DFT results

Task: estimate the PET-OMat-S (machine-learned potential) result for NiPt2 (Cmmm).
Answer: V/N 14 Å^3/atom

Task: estimate the rev-vdW-DF2 result for NbMoTe4 (P-3m1).
Answer: V/N 26 Å^3/atom

Q: What does DFT-LDA give for ε-MoO3 (-1.5% (001) biaxial strain)?
A: The V/N is 12 Å^3/atom.
In the lab, unstrained MoO3 (Pnma) shows a volume of 12.69 Å³/atom (diffraction).

Q: What does r2SCAN+rVV10 give for ScGe2SbTe5 (P3m1) (1 GPa)?
A: The V/N is 28 Å^3/atom.

Q: What does SevenNet-l3i5 (machine-learned potential) give for La4N2O3 (C2/m) (+0.8% (001) biaxial strain)?
A: The V/N is 19 Å^3/atom.

Q: What does DFT (PBEsol) give for B2Al3As4Sb (Imm2)?
A: The V/N is 20 Å^3/atom.

Q: What does DFT (PBEsol) give for Ti2Co2Cu2GaAl (P-4m2)?
A: The V/N is 13 Å^3/atom.

Q: What does DFT (PBEsol) give for Pt2Cu3 (I4/mmm)?
A: The V/N is 13 Å^3/atom.